[PET-MAD-S 1.6 (machine-learned potential)] AgSn2Te3 (Immm), +1% uniaxial strain along [010]: volume = 29.8 Å³ per atom
[r²SCAN] Sr4Br3Cl5 (#6): volume = 32.2 Å³ per atom
[GGA-PBEsol] LaRhGe (#187): volume = 21.5 Å³ per atom
[GGA-PBEsol] thortveitite (Sc2Si2O7) (C2/m): volume = 11.5 Å³ per atom; vs experiment: volume = 11.47 Å³/atom (diffraction)
[GGA-PBEsol] GaSb (Pa-3): volume = 26.0 Å³ per atom
[GGA-PBEsol] NiAuCu2 (#160): volume = 12.8 Å³ per atom
[LDA] SrCa3Mg6Ga2 (#160): volume = 24.7 Å³ per atom
[LDA] MgZn2S3 (P3m1): volume = 20.0 Å³ per atom